Bi4O7 [#2] by PBEsol+D3 → calculated band gap 1.17 eV; vs expt.: band gap 1.82 eV (powder, UV-vis diffuse reflectance)
TaMoAs2 [P-3m1] by r²SCAN → lattice constant a 3.360 Å, lattice constant c 6.841 Å
ordered Rb0.5K1.5SnI6 [#1] by PBEsol → volume 40.5 Å³ per atom
Zr8N2O3 [#12] by PBEsol → volume 14.5 Å³ per atom
tetragonal HfO2, iridium-on-hafnium substitution (Ir_Hf), 1-in-8 replacement by LDA+U → net spin moment of the cell 1 μB, largest spin moment on one atom 0.656 μB
ordered ZnSe0.6Te0.4 [#160] by BLYP (remark: doubtful: it includes the strain energy of another functional's geometry) → formation energy -0.65 eV per atom
FeNb2O6 [#12] by SCAN+rVV10 → magnetic moment 0.44 μB per atom
paraelectric alpha-K2ZnBr4, copper-on-zinc substitution (Cu_Zn), 12.5% Cu substitution by PBEsol+D3 → net spin moment of the cell 1 μB, largest spin moment on one atom 0.426 μB
Ca2Au3Zn6 [P-62m] by PBEsol → volume 18.8 Å³ per atom
RuRh2Co(110) surface [#123], thickness t = 3.7 Å by LDA → magnetic moment 0.61 μB per atom
Co2PtTe4 [#227], neutral tellurium interstitial (Te_i), 28-atom host supercell by LDA → density of states within about 0.4 eV of the Fermi level 0.506 states/eV per atom
Ba2HfSe4 [P21/m], neutral Li interstitial, 28-atom cell by HLE17 → calculated widest gap near the Fermi level 2.792 eV, calculated gap between filled and empty levels 0.000 eV
SrAg5Se4 [Immm], (100) surface, 8.4 Å film by MVS → electron affinity 4.14 eV
Ag2CdGeSe3Te(010) surface [#8], thickness t = 8.4 Å by r²SCAN → surface energy 0.34 J/m²
CoNiCu6 [#156] by EAM (force field) (remark: without LO-TO splitting) → highest zone-center phonon 279 cm⁻¹
Au7AgGa2Sb2 [#139], neutral carbon interstitial defect (C_i), 24-atom host supercell by r²SCAN → largest shift of a host atom 1.052 Å
Hf7Ta [Im-3m] by r²SCAN → density of states within about 0.4 eV of the Fermi level 1.737 states/eV per atom
SrCa2Pd2 [P4/mbm], Au substituting for Pd, 1 in 12 by PBEsol → substitution energy -0.40 eV
BaPd2Al5 [#71] by PBEsol → density of states within about 0.2 eV of the Fermi level 0.334 states/eV per atom
TaVPt14 [#123], neutral vanadium-on-platinum antisite (site 5 of 5), 32-atom host supercell by PBEsol (remark: doubtful) → net spin moment of the cell 0.396 μB
Mn4RhCo3(100) surface [#139], thickness t = 4.0 Å by r²SCAN → mean distance to the nearest neighbour 2.476 Å, distance between the film's outermost nuclei 3.024 Å, shortest distance between two atoms 2.308 Å
Sc3RuPt2 [P-3m1] by PET-OMAD-S (machine-learned potential) (remark: doubtful: the cell is unstable against strain in DFT) → bulk modulus 143 GPa
MgSc4Ag5 [#123], yttrium-on-scandium substitution (Y_Sc) (site 2 of 2), 1-in-16 replacement by r²SCAN → substitution energy 0.03 eV
Y6P3TeSe2 [P-1], S substituting for Se, 1 in 6 by PBEsol → substitution energy -0.30 eV
SrZnGa [Imm2], (100) surface, 4.6 Å film by PBEsol → surface energy 0.86 J/m²
SrAgVO4 [P21/m], neutral Sr vacancy, 28-atom cell by r²SCAN → net spin moment of the cell 0.002 μB, largest spin moment on one atom 0.000 μB
C14 Laves phase URe2 by PBEsol → formation energy 0.08 eV per atom
RhNiCuZn(110) surface [#216], thickness t = 4.1 Å by PBEsol+SOC → work function 4.87 eV
Sc5RhGa4 [P4/mmm], (110) surface, 7.0 Å film by PBEsol → surface energy 1.45 J/m²
CsNa2H2F(010) surface [#71], thickness t = 4.6 Å by PBEsol → ionization energy 4.18 eV
La2PdGa10 [I4/mmm], (101) surface, 12.9 Å film by r²SCAN → surface energy 0.91 J/m²
HfZr3O [#166], chlorine-on-oxygen substitution (Cl_O), 1-in-7 replacement by r²SCAN (remark: doubtful) → substitution energy 4.38 eV